Q: What does TASK give for hexagonal Cs2W3O12Te in P63, No. 173?
A: The calculated band gap Eg is 3.5 eV.

Task: estimate the HSE06 result for spinel MnLu2Se4.
Answer: calculated band gap Eg 2.2 eV

Task: estimate the HSE06 result for monoclinic Ti4CaSr3O12 in Pm, No. 6.
Answer: calculated band gap Eg 3.6 eV

Task: estimate the DD-RSH-CAM with spin-orbit coupling result for trigonal Sr3Ga3Ge2TaO14 in P321, No. 150.
Answer: calculated band gap Eg 7.2 eV

Q: What does HSE06 give for monoclinic ZrSi2O6 in C2/c, No. 15?
A: The calculated band gap Eg is 6.0 eV.

As measured, ThNF (R-3m) has a band gap of 3.0 eV (approximate experimental value).
Task: estimate the HSE06 result for rhombohedral ThNF in R-3m, No. 166.
Answer: calculated band gap Eg 3.3 eV

Q: What does HSE06+D3 give for tetragonal HgCuAgSiSe4 in I-4, No. 82?
A: The calculated band gap Eg is 1.0 eV.

Q: What does HSE06 give for tetragonal PdNaPS4 in I4/mcm, No. 140?
A: The calculated band gap Eg is 2.2 eV.

As measured, NiO (Fm-3m) has a band gap of 4.0 eV (rocksalt (cubic)).
Q: What does HSE06 give for cubic NiO?
A: The calculated band gap Eg is 4.5 eV.

In the lab, Cd0.5Zn0.5S0.5Se0.5 (wurtzite, P63mc) shows a band gap of 2.45 eV (film, 300 K, optical transmission).
Q: What does r2SCAN give for orthorhombic ZnCdSeS in I212121, No. 24?
A: The calculated band gap Eg is 1.6 eV.

Task: estimate the HSE06 result for monoclinic GeTe2O6 in P21/c, No. 14.
Answer: calculated band gap Eg 5.5 eV

Experiment gives Cd0.2Zn0.8Se (alloy, zincblende, F-43m) a band gap of 2.37 eV (film, 300 K, spectroscopic ellipsometry).
Q: What does HSE06 give for tetragonal ordered Cd0.2Zn0.8Se in I-4m2, No. 119?
A: The calculated band gap Eg is 2.1 eV.

Task: estimate the r2SCAN result for tetragonal ordered ZnTe0.8S0.2 in I-4, No. 82.
Answer: calculated band gap Eg 1.8 eV

Q: What does PBE0 give for Al4GeO8 in C2/m?
A: The calculated band gap Eg is 6.8 eV.

Task: estimate the HSE06 result for monoclinic HgCuAgSiS4 in Pc, No. 7.
Answer: calculated band gap Eg 1.6 eV

Task: estimate the HSE06 result for tetragonal SnGa2MgN4 in I-42m, No. 121.
Answer: calculated band gap Eg 2.4 eV